crystal	symmetry	case	theory	remark	result	measured
Ru3O4	#227	using the Fe3O4 cell parameters	PBEsol	-	DOS near EF (about ±0.4 eV) 0.969 states/eV per atom; degree of spin polarisation around EF -10.24 %; highest spin moment of any atom 0.354 μB	-
In2Ga2SeTe3	#42	-	PET-MAD-S 1.6 (machine-learned potential)	-	frequency of the lowest Γ-point optical mode (negative values denote imaginary frequencies) -33.63 cm-1	-
Ti2Si3C5	P3m1	-	HSE06	-	calculated bandgap 1.99 eV	-
GaSe	-	sheet, -1.2% biaxial strain in its plane	AM05	-	frequency of the lowest Γ-point optical mode (negative values denote imaginary frequencies) 52.02 cm-1	-
H2ZnSO5	#2	-	HSE06@PBE	-	calculated bandgap 6.55 eV	-
CoAlNi2	#160	-	PBE	-	DOS near EF (about ±0.2 eV) 1.213 states/eV per atom; average electron speed at the Fermi level 2.152 10⁵ m/s; degree of spin polarisation around EF -49.86 %; highest spin moment of any atom 1.316 μB; direction-averaged Drude plasma frequency 4.739 eV; ħω_p,ab 4.850 eV	-
Rb2MoO4 (rubidium molybdate)	#12	uniaxial strain ε = +0.75% along [100]	PBE	-	atomic volume 21.7 Å³ per atom	unstrained Rb2MoO4 (C2/m): volume 20.24 Å³/atom (diffraction)
NaTiAs	#129	using the NaMnAs cell parameters	PBEsol	-	nearest-neighbor distance averaged over all atoms 2.667 Å; average Ti-site bond length (4 nearest neighbors) 2.551 Å	-
BaSrHfNbO6	F-43m	-	r2SCAN	-	atomic volume 13.8 Å³ per atom	-
Mg2Cd2P2BrCl	#5	-	PBE	-	calculated bandgap 1.71 eV	-
La2YAlO6	#12	-	r2SCAN	-	E_form -3.68 eV atom⁻¹	-
E-phase TiNiSi	-	biaxially strained by -0.5% in the (010) plane	PBEsol	-	lattice constant a 6.062 Å; unit-cell parameter b 3.644 Å; cell parameter along the c axis 6.918 Å; density 5.853 g/cc; nearest-neighbor distance averaged over all atoms 2.374 Å; minimum distance from Si to its nearest neighbors 2.282 Å	TiNiSi (Pnma): a = 6.139 Å (powder, Guinier X-ray diffraction, on the paper's own axes)
ReSSe	-	sheet, on the lattice of WSSe	PBE+SOC	-	DOS near EF (about ±0.2 eV) 1.044 states/eV per atom	-
MoReSe4	#187	external pressure of 2 GPa	revPBE	-	DOS near EF (about ±0.2 eV) 0.504 states/eV per atom	-
SrCaSn2O6	#123	-	PBE	-	atomic volume 13.6 Å³ per atom	-
CoAu2InSn	#156	-	PBE	doubtful	DOS near EF (about ±0.2 eV) 0.889 states/eV per atom	-